Computed values

Compound & Space group & Case & Theory & Remark & Result & experiment \\
\hline
NiVO4 & C2/m & temperature: 300 & Boltzmann equation in the hybrid HSE06 & without scattering by spins & average lattice thermal conductivity at 300 K from the Boltzmann transport equation (HSE06) 13.38 W/(m K); HSE06 Boltzmann-transport lattice thermal conductivity κ$_l$ along the poorest-conducting direction at 300 K 7.24 W/(m K); HSE06 Boltzmann-transport lattice thermal conductivity anisotropy (highest/lowest direction) at 300 K 2.35 & - \\
Rb$_7$O$_2$Br$_3$ & No. 139 & - & HSE06 & - & theoretical minimum direct energy gap 1.70 eV & - \\
La$_2$W$_2$O$_9$ & No. 14 & - & r²SCAN+U & - & atomic volume 13.3 Å^3/atom & La2W2O9 (P-1): volume 13.37 Å³/atom (293 K, diffraction) \\
tetragonal indium sulphide & - & - & r2SCAN & - & calculated density 4.50 g/cm^3; energy of cohesion 3.50 eV per atom & density 4.63 g/cm³ (β, 300 K), cohesive energy 3.45 eV per atom (heats of formation) \\
KBaCu2Te4 & I4mm & (103) surface & PBEsol & - & E$_{surf}$ 0.39 J m⁻² & - \\
ScTi$_2$N$_3$ & No. 164 & element: Ti & a learned potential, harmonic, on a structure that the potential relaxed and DFT didn't & - & wavenumber of the lowest-lying q = 0 optical phonon computed with an ML potential (negative for an unstable mode) 210 cm-1; highest Γ-point phonon frequency without LO-TO splitting (machine-learning potential) 621 cm-1; lowest cell-doubling zone-boundary phonon frequency (MLIP, imaginary modes shown as negative) 131 cm-1; largest imaginary phonon frequency from a machine-learning potential (given as negative, 0 if none) 0 cm-1; maximum phonon frequency (machine-learning potential) 656 cm-1; average phonon frequency from a machine-learning interatomic potential 413 cm-1 & - \\
MgHg$_2$S$_3$ & No. 44 & - & strained cells' stresses (r²SCAN+rVV10) & - & longitudinal (P-wave) modulus fed into AMSET 82 GPa & - \\
Co3Ni7 & C2/m & - & r2SCAN & - & calculated density 9.21 g/cm^3; decomposition energy ΔE$_d$ (compound minus competing phases) 18 meV/atom; energy of cohesion 4.67 eV per atom; DOS at the Fermi level 0.89 per eV per atom & - \\
HgCd$_4$Te$_5$ & No. 160 & - & Boltzmann equation in r²SCAN+rVV10 & - & relative coherence contribution to the lattice thermal conductivity at 300 K (dispersion-corrected r2SCAN) 8.50 %; κ$_L$ anisotropy (max/min) at 300 K from the r²SCAN phonon BTE 1.48; smallest eigenvalue of the κ$_L$ tensor at 300 K (r2SCAN-BTE) 0.99 W/(m K); r2SCAN+vdW average phonon linewidth-to-frequency ratio at 300 K 4.7 %; average lattice thermal conductivity at 300 K from the Boltzmann transport equation with r2SCAN 1.30 W/(m K) & - \\
Mg$_2$SeS & No. 33 & temperature: 600, bands: hse06, carriers: electrons, doping: 19 & strained cells' levels (r²SCAN, without spin-orbit coupling) & - & deformation potential constant E$_1$ for electrons 3.2 eV & - \\
Gd$_4$AsSe$_3$ & No. 139 & - & Meep, on r²SCAN & - & wire-grid polarisation extinction ratio for 365 nm light 10.1 dB; wire grid polarizer transmission (365 nm) 76 % & - \\
Na6GaGe2 & R-3m & - & r²SCAN+rVV10 & - & ΔH$_f$ -0.14 eV per atom & - \\